monoclinic CuMnInTe3 in Cm was studied in r2SCAN linear response, Monte Carlo, where its antiferromagnetic ordering temperature T_N from linear-response exchange parameters equals 31 K.
Be2ThF8 in I-4 was studied in PBE0, where its theoretical smallest direct band-gap energy Eg,dir equals 10.27 eV, its ρ equals 4.85 g/cm³ and its energy relative to competing phases equals 64 meV per atom.
monoclinic NaRhGeO4 in P21/m was studied in r2SCAN, where its ρ equals 5.15 g/cm³, its energy relative to competing phases equals -4 meV per atom and its cohesive energy equals 4.69 eV per atom.
BeMnAl2O6 in Pmn21 was studied in r2SCAN+U (remark: the magnetic order is undecided), where its magnetization M equals 0.30 μ_B/atom.
Within r2SCAN, cubic Ru3Sn7 in Im-3m is found to have a magnetization M of 0.00 μ_B/atom.
Within r2SCAN, orthorhombic LiBa2MgAs2 in Ibam is found to have an E_f of -1.05 eV per atom.
Measurements on Hf5Si3 (P63/mcm) find a formation enthalpy of -559 kJ/mol (298 K). Within LDA, hexagonal Hf5Si3 in P63/mcm (compare: mixture) is found to have a volume in the local-density approximation of 17.56 Å3/atom and a LDA formation energy of -0.804 eV per atom.
orthorhombic GdBO3 in Pnma was studied in r2SCAN+rVV10, where its E_f equals -3.33 eV per atom.
Within PBEsol+DMFT at 600 K, monoclinic Mn5O8 in C2/m (double counting: following, kelvin: 600) is found to have a relative DMFT spectral weight of the magnetic ions at the poorer gap edge (taken as 0 for no gap or a gap set by a wide band) of 57 %.
rhombohedral AgCoF3 in R-3c (start: r²SCAN) was studied in DFT (r2SCAN), where its r2SCAN mean-field band gap underlying one-shot GW equals 0.99 eV.
alpha-LiMgP was studied in r2SCAN, where its ρ equals 1.92 g/cm³, its energy relative to competing phases equals -89 meV per atom and its cohesive energy equals 3.13 eV per atom.
Experiment gives Fe0.8Rh0.2 (alloy) a saturation moment per atom of 2.42 μB. rhombohedral Fe4Rh in R-3m was studied in r2SCAN, where its magnetization M equals 2.45 μ_B/atom.
In experiments on CsNbF6 (R-3), the volume is 18.22 Å³/atom (diffraction). Within HSE06, cubic CsNbF6 in Fm-3m is found to have an atomic volume of 30.1 Å3/atom.
tetragonal CsK2CoO2 in I4/mmm was studied in r2SCAN, where its maximum atomic magnetic moment μ_max equals 1.68 μ_B, its saturation magnetic polarisation Js equals 0.00 T and its energy gain of the FM state over the most stable alternative spin configuration equals -4 meV per magnetic atom.
Within r2SCAN, monoclinic CsUO3Cl in P21/m is found to have a K0 of 25 GPa.
Within r2SCAN, orthorhombic K2VAsO5 in Pma2 is found to have an atomic volume of 17.2 Å3/atom.
Measurements on ZnGa2S4 (I-4) find a density of 3.8 g/cm³ (defect chalcopyrite, structure uncertain). defect chalcopyrite ZnGa2S4 in I-4 was studied in r2SCAN+D4, where its ρ equals 3.84 g/cm³ and its energy relative to competing phases equals -32 meV per atom.
Within PBE, hexagonal GdSiB in P-6m2 is found to have a ρ of 7.03 g/cm³, an energy relative to competing phases of 31 meV per atom, a cohesive energy of 5.48 eV per atom and a D(EF) of 0.27 per eV per atom.
orthorhombic BiSb3O4Br4 in Amm2 was studied in HSE06, where its theoretical smallest direct band-gap energy Eg,dir equals 2.52 eV.
monoclinic NiMn2Cl6 in C2/m was studied in PBE, where its E_f equals -0.94 eV per atom.
Within PBE, monoclinic NaB2F7 in C2/c (no spin) is found to have an atomic volume of 14.4 Å3/atom.
Within PBE, cubic CsCr2Cl6 in Fd-3m is found to have an energy gain of the FM state over the most stable alternative spin configuration of 22 meV per magnetic atom.
Within r2SCAN, trigonal CsBaAl2Si2 in P-3m1 is found to have a ρ of 3.47 g/cm³, an energy relative to competing phases of 41 meV per atom, a cohesive energy of 3.47 eV per atom and a D(EF) of 0.31 per eV per atom.
H30Si14C6O25 in P-6 was studied in r2SCAN+rVV10, where its atomic volume equals 12.9 Å3/atom.
Within r2SCAN+rVV10, orthorhombic BaAg2Hg2S4 in Pccm is found to have a ρ of 5.61 g/cm³ and a cohesive energy of 3.10 eV per atom.
cubic Rb2NaScF6 in Fm-3m was studied in r2SCAN, where its high-frequency dielectric constant ε∞ (r2SCAN) equals 2.13.
Within DD-RSH-CAM with spin-orbit coupling, KSrBiF6 in P3 is found to have a theoretical bandgap energy of 8.52 eV.
Experiment gives MnO(OH)2 (amorphous) a density of 2.58 g/cm³. Within r2SCAN+U, triclinic MnO(OH)2 in P1 is found to have a ρ of 3.47 g/cm³ and an energy relative to competing phases of 30 meV per atom.
Within r2SCAN, monoclinic Y(OH)F2·H2O in P21/c is found to have a high-frequency dielectric constant ε∞ (r2SCAN) of 2.59.
Within r2SCAN, NaC6 in P63/mmc is found to have a magnetization M of 0.00 μ_B/atom.
rhombohedral Li6MgHfO6 in R3 was studied in r2SCAN, where its magnetization M equals 0.00 μ_B/atom.
orthorhombic YVO3 was studied in r2SCAN+U, where its ρ equals 5.53 g/cm³.